{"formula": "Al5 Co1 Ni4", "sg": "P4/mmm", "xc": "SevenNet-0 (machine-learned potential)", "remark": "without LO-TO splitting", "highest phonon wavenumber at q = 0 (without LO–TO splitting) [1/cm]": 313}
{"formula": "(11-20) Cd1 Se2 Zn1 surface", "sg": "R3m", "case": "4.1 Å film", "xc": "PBEsol", "ionization potential [eV]": 5.78}
{"formula": "Li3Cl2I", "sg": "I4/mmm", "case": "(110) surface, 13.7 Å film", "xc": "HSEsol", "EA [eV]": 1.26}
{"formula": "wollastonite (monocalcium silicate)", "sg": "P-1", "case": "Ga atom occupying a Si lattice site (Ga_Si) (site 2 of 3), 1 in 6", "xc": "PBEsol", "net spin magnetic moment per cell [Bohr magnetons]": 1, "highest spin moment of any atom [Bohr magnetons]": 0.155}
{"formula": "(001) Al2 Ga2 Ge1 O8 surface", "sg": "C2/m", "case": "22.9 Å film", "xc": "LDA", "remark": "doubtful: it includes the strain energy of another functional's geometry", "surface energy γ [J/m2]": 2.02}
{"formula": "Ag3 Cd3 Sn2", "sg": "Pmm2", "xc": "rSCAN", "average DOS within approximately ±0.4 eV of the Fermi level [states/eV per atom]": 0.302}
{"formula": "(001) N2 Nb1 Ti1 surface", "sg": "I41/amd", "case": "4.3 Å film", "xc": "r2SCAN", "vacuum work function [eV]": 2.69}
{"formula": "Ba1 Ca15 Sr2", "sg": "C2/m", "xc": "r²SCAN+SOC", "remark": "doubtful: it includes the strain energy of another functional's geometry", "E_form [eV per atom]": 0.02}
{"formula": "thallium tetrachlorozincate", "sg": "P21", "xc": "SCAN", "remark": "doubtful: it includes the strain energy of another functional's geometry", "E_form [eV per atom]": -1.25}
{"formula": "(110) ferric antimonate surface", "sg": "I41md", "case": "9.4 Å film", "xc": "PBE", "average nearest-neighbor distance [Å]": 1.917, "film thickness (nucleus to nucleus) [Å]": 9.011, "min. internuclear distance [Å]": 1.827}
{"formula": "GaBP2", "sg": "P3m1", "xc": "PBEsol", "frequency of the lowest Γ-point optical mode (negative values denote imaginary frequencies) [1/cm]": 113.9}
{"formula": "pyrite-type palladium diselenide", "case": "Bi atom occupying a Se lattice site (Bi_Se), 1 in 16", "xc": "r2SCAN", "remark": "doubtful: it includes the strain energy of another functional's geometry", "substitutional energy [eV]": -0.15}
{"formula": "(11-20) A-type yttrium sesquioxide surface", "sg": "P-3m1", "case": "5.5 Å film", "experiment": "Y2O3 (cubic, Ia-3): mean surface energy 1.66 J/m² (surface enthalpy)", "xc": "PBE", "surface energy γ [J/m2]": 1.47}
{"formula": "Nb1 Te4 W1", "sg": "P-6m2", "case": "Sb atom occupying a Nb lattice site (Sb_Nb), 1 in 4", "xc": "rev-vdW-DF2", "a-axis lattice constant [Å]": 3.580, "c-axis lattice parameter [Å]": 14.73, "⟨dNN⟩ (dopant site, 6-fold coordination) [Å]": 3.016, "change in cell volume per atom [%]": 4.707}
{"formula": "TiSiC2", "sg": "P63mc", "case": "neutral Si-on-C antisite (next to 3 Si and 1 Ti), 32-atom cell, from the pure elements", "xc": "PET-MAD-S 1.6+D3(BJ) (machine-learned potential)", "formation energy [eV]": 2.01}
{"formula": "Co2 Ru1", "sg": "C2/m", "xc": "LDA", "average DOS within approximately ±0.2 eV of the Fermi level [states/eV per atom]": 1.214, "spin polarization P close to the Fermi level [%]": -3.34, "highest spin moment of any atom [Bohr magnetons]": 1.389}
{"formula": "(001) elemental gallium-I surface", "case": "11.2 Å film", "experiment": "Ga (Cmce): work function 4.1 eV", "xc": "PBEsol", "vacuum work function [eV]": 4.15}
{"formula": "Ge3 Se4 Sn1", "sg": "Pm-3m", "xc": "LDA", "E_form [eV per atom]": -0.25}
{"formula": "Ge2 S4 Sc2 Se1", "sg": "P3m1", "xc": "rVV10", "mass per unit volume [g/cc]": 3.727, "average nearest-neighbor distance [Å]": 2.661, "a-axis lattice constant [Å]": 3.834, "c-axis lattice parameter [Å]": 15.48, "average distance between Se and its 3 nearest neighbours [Å]": 2.617, "average distance between S and its 3 nearest neighbours [Å]": 2.687}
{"formula": "Br1 I3 Na4 O12", "sg": "R3", "xc": "HSE03", "remark": "doubtful: it includes the strain energy of another functional's geometry", "energy of mixing ΔE_mix (reference states: NaO3Br and NaO3I, both in space group P213) [meV per atom]": 3.374}
{"formula": "Sn2Ge3S7Se3", "case": "sheet", "xc": "HSE03", "computed energy band gap [eV]": 0.97}
{"formula": "(100) As2 Co1 Fe1 surface", "sg": "Pmn21", "case": "10.2 Å film", "xc": "PBEsol", "remark": "doubtful", "average nearest-neighbor distance [Å]": 2.270, "film thickness (nucleus to nucleus) [Å]": 8.640, "min. internuclear distance [Å]": 2.228}
{"formula": "Nb1 P2 Ta1", "sg": "Pc", "case": "Te atom occupying a P lattice site (Te_P) (site 2 of 2), 1 in 16", "xc": "r2SCAN", "remark": "doubtful", "computed E_gap (HOMO-LUMO) [eV]": 0.000}
{"formula": "Pb6 S1 Se3 Te2", "sg": "Cm", "xc": "PET-OMAD-S (machine-learned potential)", "transverse wave speed cT in a polycrystalline solid [km s⁻¹]": 1.452, "Debye temperature from elastic wave velocities [K]": 155.2}
{"formula": "Al6 C3 S2 Se1", "case": "(10-10)-oriented slab, about 10 Å thick ({11-20} on the underlying hexagonal axes)", "xc": "PBEsol", "a-axis lattice constant [Å]": 5.987, "cell length b [Å]": 6.114, "average nearest-neighbor distance [Å]": 2.013, "thickness between the outermost atoms [Å]": 9.195}
{"formula": "plumbous oxide", "sg": "P4/nmm", "experiment": "volume 19.65 Å³/atom (30 K, diffraction)", "xc": "LDA", "average volume per atom [Å³ per atom]": 18.8}
{"formula": "(11-20) anti-CdI2-type dititanium monoxide surface", "case": "5.9 Å film", "xc": "PBE", "remark": "doubtful: it includes the strain energy of another functional's geometry", "surface energy γ [J/m2]": 2.29}
{"formula": "In3 S1 Se1 Te1", "sg": "Cm", "xc": "PBE+D3(BJ)", "average volume per atom [Å³ per atom]": 30.7}
{"formula": "Hf2Ti2CN3", "sg": "R-3m", "case": "neutral N vacancy (next to 3 Hf and 3 Ti), 32-atom cell", "xc": "PBEsol", "average DOS within approximately ±0.4 eV of the Fermi level [states/eV per atom]": 0.302}
{"formula": "(010) Hf1 Si4 Ti1 surface", "sg": "Amm2", "case": "3.6 Å film", "xc": "PET-MAD-S 1.6 (machine-learned potential)", "surface energy γ [J/m2]": 2.00}
{"formula": "(100) Ge2 Si1 surface", "sg": "Pmn21", "case": "8.0 Å film, hydrogen-capped", "xc": "HSE06", "computed energy band gap [eV]": 1.96}
{"formula": "C15b MgGdNi4", "experiment": "a = 7.037 Å (powder X-ray diffraction)", "xc": "PBEsol", "a-axis lattice constant [Å]": 6.920}